Calculated properties

## VO2 (vanadium dioxide), slab cut parallel to the (100) plane, with a thickness of about 11 Å
WC results
calculated energy gap: 0.00 eV

## PdAu [Pm-3m], (110) surface, 13.7 Å film
rev-vdW-DF2 results
calculated energy gap: 0.00 eV

## LaFeO3 (lanthanum orthoferrite) [R-3c]
WC results
calculated energy gap: 0.00 eV

## ZnCdTeSe [Pmm2]
DFT-PBE results
calculated energy gap: 0.46 eV

## Sn2SiGeO8 [Pmmm]
DFT (r2SCAN) results
calculated energy gap: 1.77 eV

## NbB2 (niobium diboride), slab cut parallel to the (11-20) plane, with a thickness of about 9 Å
optB86b-vdW results
calculated energy gap: 0.00 eV

## YSc2N3 (yttrium scandium nitride) [Immm], (010)-oriented surface, 9.4 Å thick
DFT-PBE results
calculated energy gap: 0.16 eV

## α-stannous oxide [P4/nmm], freestanding sheet, 2-layer-thick film
DFT (LDA) results
calculated energy gap: 0.82 eV
expt.: SnO (P4/nmm): optical gap = 4.2 eV (nanostructure, 1 layer, electron energy-loss onset)

## Sc3InN4 (scandium indium nitride) [I4/mmm], (100)-oriented surface, 6.8 Å thick
HSE03 results
calculated energy gap: 2.07 eV

## LaAu intermetallic [Pm-3m]
DFT-PBE results
calculated energy gap: 0.00 eV

## Bi2O2S (bismuth oxysulfide) [I4/mmm]
PBE+D3 results
calculated energy gap: 0.69 eV

## W2MoGe2Si4 [Fmm2], (100)-oriented surface, 9.2 Å thick
rev-vdW-DF2 results
calculated energy gap: 0.00 eV